First-principles data

| formula | space group | system | method | remark | result | experiment |
|---|---|---|---|---|---|---|
| TlPbBr3 | R3c, #161 | - | DFT (r2SCAN) | - | formation energy -1.13 eV per atom | - |
| SnGeSi | P3m1 | - | DFT (r2SCAN) | without LO-TO splitting | top zone-centre optical mode 402 cm⁻¹ | - |
| orthorhombic PtSi | Pnma | +1.5% biaxial strain in the (100) plane | mBEEF | - | V/N 14.8 A^3/atom | unstrained PtSi (Pnma): volume = 14.95 Å³/atom (diffraction) |
| full-Heusler TaFe2Al | Fm-3m | +0.8% biaxial strain in the (110) plane | DFT-PBEsol | - | lowest Γ-point phonon frequency excluding acoustic modes (imaginary reported as negative) 208.7 cm⁻¹; average lattice thermal conductivity at room temperature 27.13 W/m-K; average lattice thermal conductivity of the isotopically pure crystal at room temperature 27.39 W/m-K | - |